First-principles data

Formula  Symmetry  observed  Method  Remark  ω_max(Γ) [cm^-1]
InGaSTe  Pmn2₁, No. 31  -  DFT (PBEsol)  without LO-TO splitting  295
HfTi₂N₃  P3̄m1, No. 164  -  SevenNet-l3i5 (machine-learned potential)  without LO-TO splitting  543
Al₂CS  P3m1, No. 156  -  DFT (PBEsol)  without LO-TO splitting  729
CrIrCoPb  F4̄3m, No. 216  -  PET-OMat-S (machine-learned potential)  without LO-TO splitting  193
MoGeO4  Cmmm  -  DFT (PBE)  not the ground state; without LO-TO splitting  733
Ba₂CaF₆  P3̄m1, No. 164  -  PET-MAD-S 1.6 (machine-learned potential)  without LO-TO splitting  379
Ta₂NbGe₆  C222, No. 21  -  PET-MAD-S 1.6 (machine-learned potential)  without LO-TO splitting  252
Be₃Cu  C2/m, No. 12  -  PET-OMAD-S (machine-learned potential)  without LO-TO splitting  603
Fe₂Ni₃  R3̄m, No. 166  -  EAM (force field)  without LO-TO splitting  449
Ru₂GeSi  P2₁, No. 4  -  PET-OMat-S (machine-learned potential)  without LO-TO splitting  409
AuAlTe₂  R3m, No. 160  -  SevenNet-0 (machine-learned potential)  without LO-TO splitting  308
Pd₂Ni₃  C2/m, No. 12  -  SevenNet-l3i5 (machine-learned potential)  without LO-TO splitting  247
SnSi₂Ge₃  I4̄m2, No. 119  -  PET-OMAD-S (machine-learned potential)  without LO-TO splitting  375
BiSbSe₂Te  C2/m, No. 12  BiSbSe2Te (alloy, R-3m): highest zone-centre phonon = 186.6 cm⁻¹ (5 K, Raman)  SevenNet-0+D3(BJ) (machine-learned potential)  without LO-TO splitting  174
Pb₆S₅Se  C2/m, No. 12  -  DFT (PBE)  without LO-TO splitting  198
K₂Na₃Cl₅  I4/mmm, No. 139  -  r2SCAN meta-GGA  without LO-TO splitting  238
Pb7S6Se  C2/m  -  PET-OMAD-S (machine-learned potential)  without LO-TO splitting  209
SrCu2N2  P2/m  -  DFT (PBE)  without LO-TO splitting  672
NbV₂Si₆  C222, No. 21  -  PET-OMAD-S (machine-learned potential)  without LO-TO splitting  425
ScCdInO₄  R3m, No. 160  -  MACE-MPA-0 (machine-learned potential)  without LO-TO splitting  540
LaSH  P4/nmm, No. 129  -  DFT (PBE)  without LO-TO splitting  968
CdGeN₂ (cadmium germanium nitride)  P3m1, No. 156  -  PET-OMat-S (machine-learned potential)  without LO-TO splitting  795
In₂PSb  P3m1, No. 156  -  DFT (PBEsol)  without LO-TO splitting  292
AuCuSn2  P-3m1  -  PET-MAD-S 1.6 (machine-learned potential)  without LO-TO splitting  204